How well do first-principles methods describe D019 Ti3Al?

Young's modulus: calculated: r2SCAN+rVV10 167 GPa; GGA-PBEsol 161 GPa; r²SCAN 166 GPa; GGA-PBE 155 GPa | lab: 151 GPa; 145 GPa (α2)
Lattice constant c: calculated: r²SCAN 4.63 Å; GGA-PBE 4.652 Å; GGA-PBEsol 4.604 Å | lab: 4.64 Å (DO19); 4.629 Å (α2, D0_19); 4.659 Å (Ni3Sn type)
Density: calculated: r2SCAN+rVV10 4.31 g/cm³; r²SCAN 4.28 g/cm³; GGA-PBEsol 4.39 g/cm³; GGA-PBE 4.24 g/cm³ | lab: 4.23 g/cm³ (DO19); 4.2 g/cm³; 4.15 g/cm³ (α2 (DO19))
Shear modulus: calculated: r2SCAN+rVV10 66 GPa; GGA-PBE 61 GPa; r²SCAN 65 GPa; GGA-PBEsol 63 GPa | lab: 59 GPa
Resistivity at 300 K: calculated: GGA-PBEsol 53.7 μΩ cm; r²SCAN 51 μΩ cm | lab: 118 μΩ cm (295 K)
Thermal expansion at 300 K: calculated: GGA-PBEsol 7.96 10⁻⁶/K; r²SCAN 8.3 10⁻⁶/K | lab: 12 10⁻⁶/K (D0_19)
Debye temperature: calculated: GGA-PBEsol 486.2 K; r²SCAN 500.1 K | lab: 495 K (polycrystal, calorimetric, specific heat)
Volume: calculated: GGA-PBE 16.67 Å³/atom; PET-OMAD-S (machine-learned potential) 16.13 Å³/atom; SevenNet-0 (machine-learned potential) 16.61 Å³/atom; MEAM (force field) 16.98 Å³/atom; MS-PBEl 16.72 Å³/atom; MACE-MPA-0+D3(BJ) (machine-learned potential) 15.98 Å³/atom; TPSS 16.3 Å³/atom; WC 16.21 Å³/atom; r²SCAN 16.56 Å³/atom; GGA-PBEsol 16.13 Å³/atom; SCAN+rVV10 16.37 Å³/atom; HSE 16.43 Å³/atom; DFT-LDA 15.59 Å³/atom; SevenNet-l3i5 (machine-learned potential) 16.67 Å³/atom | lab: 16.72 Å³/atom (300 K, diffraction)
Lattice constant a: calculated: GGA-PBEsol 5.687 Å; GGA-PBE 5.753 Å; r²SCAN 5.748 Å | lab: 5.78 Å (DO19)
Bulk modulus: calculated: GGA-PBEsol 121.9 GPa; r²SCAN 121 GPa; GGA-PBE 115 GPa; r2SCAN+rVV10 123 GPa | lab: 113 GPa